First-principles data

the hafnium tin selenide HfSn2Se6 in #12 was studied in r²SCAN+rVV10, where its volume equals 26 A^3/atom.
Within MS-PBEl, the hafnium nickel germanide Hf6NiGe2 in #189 (+1% uniaxial strain parallel to [0001]) is found to have a volume of 19 A^3/atom.
Within AM05, B2 CoAl (under biaxial strain of +2% in the (111) plane) is found to have a volume of 12 A^3/atom.
Ir2PdGa3 in P4/mmm was studied in DFT-PBEsol, where its volume equals 14 A^3/atom.
Measurements on V2O5 (Pmmn) find a volume of 12.91 Å³/atom (diffraction). Within PET-OMat-S (machine-learned potential), B-V2O5 in #15 is found to have a volume of 11 A^3/atom.
the tantalum nickel silicide TaNi2Si2 in #139 was studied in DFT (LDA), where its volume equals 12 A^3/atom.
Within rVV10, Au2SiSe3 in #36 (remark: doubtful: it relaxed to a cell whose proportions differ from the given one's by over 8%) is found to have a volume of 26 A^3/atom.
ordered Mg0.5Zn0.5S in #156 (+1% uniaxial strain parallel to [1-100]) was studied in DFT-r2SCAN, where its volume equals 21 A^3/atom.
Within SevenNet-0 (machine-learned potential), MnRu2Sn in Fm-3m (remark: not the ground state) is found to have a volume of 15 A^3/atom.
Within optB88-vdW, Sc4CS2 in #65 is found to have a volume of 18 A^3/atom.
Within r²SCAN+D3(BJ), ordered Hf3Te0.5Se1.5 in #38 (under biaxial strain of +1% in the (001) plane) is found to have a volume of 22 A^3/atom.
Within DFT-r2SCAN, ZrInSe in P4/nmm is found to have a volume of 22 A^3/atom.
the zirconium sulfide ZrS3 in #11 was studied in GFN1-xTB (tight binding) (remark: doubtful: it relaxed to a cell whose proportions differ from the given one's by over 8%), where its volume equals 19 A^3/atom.
γ′-Co4N (-2% uniaxial strain parallel to [111]) was studied in DFT-r2SCAN, where its volume equals 10 A^3/atom.
When MgO (Fm-3m) is measured, the volume is 9.33 Å³/atom (298 K, diffraction). Within DFT-r2SCAN, the magnesium oxide MgO in #160 is found to have a volume of 12 A^3/atom.
Experimentally, TaGe2 (P6222) has a volume of 15.79 Å³/atom (diffraction). Within DFT-r2SCAN, the tantalum germanide TaGe2 in #180 is found to have a volume of 16 A^3/atom.